Computed values

| formula | space group | case | theory | remark | result | experiment |
|---|---|---|---|---|---|---|
| Zr2NbTaN4 | Pmm2 | - | MS-PBEl | - | mean atomic volume 11 Å³ per atom | - |
| ordered K2PtSe0.5S1.5 | C2 | - | PBEsol | doubtful | hole effective mass mh* harmonically averaged over directions 1.377 m_e | - |
| AlSb | F-43m | +2% biaxial strain in the (111) plane, other dimensions held | HSEsol | - | calculated bandgap 1.5 eV | unstrained AlSb (sphalerite, F-43m): band gap = 1.6 eV (298 K) |
| BaLa2Se3 | P-3m1 | - | HSE06 | - | C33 90.43 GPa; C44 47.14 GPa; polycrystalline Poisson's ratio ν (Hill average) 0.275; isotropic aggregate VP 4.112 km s⁻¹; isotropic aggregate VS 2.291 km s⁻¹; Debye characteristic temperature from elastic data 243.3 K | - |
| NaIF | I4/mmm | - | PET-MAD-S 1.6 (machine-learned potential) | - | mean atomic volume 24 Å³ per atom | - |
| AlAgO2 | I-42d | - | LDA | - | mean atomic volume 12 Å³ per atom | AlAgO2 (P63/mmc): volume = 11.09 Å³/atom (diffraction) |
| TiCuAl2 | P4mm | - | OFR2 | - | density of states within about 0.2 eV of the Fermi energy 0.653 states/eV per atom; avg. Fermi velocity vF 3.876 10⁵ m/s | - |
| MoW2Ta | Immm | P = 4 GPa | LDA | - | calculated bandgap 0.0 eV | - |